DFT results

## FrCrS2 [R-3m]
r²SCAN results
volume: 24.0 Å³/atom

## PbZn4Se5 [I-4m2, No. 119]
PBE0 results
computed smallest direct gap: 2.616 eV

## Ca4TiN4 [P-1, No. 2], uniaxial strain ∥ [001]: -3%, transverse dimensions constant
MACE-MPA-0 (machine-learned potential) results
energy relative to the unstrained cell: 4.940 meV/atom
uniaxial stress, positive in tension: -3.359 GPa

## Cu4ZnCdSi2S4Se4 [P1, No. 1], uniaxial strain ε = -0.5% along [010]
GGA-PBEsol results
hole mass (harmonic mean over directions): 0.351 m_e
energy relative to the unstrained cell: 0.146 meV/atom
uniaxial stress, positive in tension: -0.417 GPa

## zircon-type lutetium orthoarsenate
GGA-PBEsol results
median energy of the optical transitions: 9.491 eV

## CaLaPd2As2 [P-3m1, No. 164]
r²SCAN results
energy of formation: -1.26 eV/atom

## cadmium(II) selenide [I-43m, No. 217]
GGA-PBEsol results
volume: 35.8 Å³/atom
lab value: CdSe (P63mc): volume 28.05 Å³/atom (diffraction)

## C17H13F3O5S [P-1, No. 2], at 1 GPa
rVV10 results
volume: 9.5 Å³/atom
lab value: C17H13F3O5S (P-1) at ambient pressure: volume 10.85 Å³/atom (273 K, diffraction)

## Be2SeS [P-4m2, No. 115]
SevenNet-0 (machine-learned potential) results
volume: 15.8 Å³/atom

## RuAlO3 [R-3, No. 148]
r²SCAN results
volume: 9.6 Å³/atom

## Mo2Re2SSe7 [Cm], -1.6% uniaxial strain along [001]
r2SCAN+D3(BJ) results
lattice constant a: 26.62 Å
lattice constant b: 3.233 Å
lattice constant c: 5.685 Å
density: 7.982 g/cm³
mean distance to the nearest neighbour: 2.479 Å
shortest distance from S to its first shell of neighbours: 2.344 Å

## TaMoSi3C5 [R3m, No. 160]
SevenNet-l3i5 (machine-learned potential) results
volume: 11.7 Å³/atom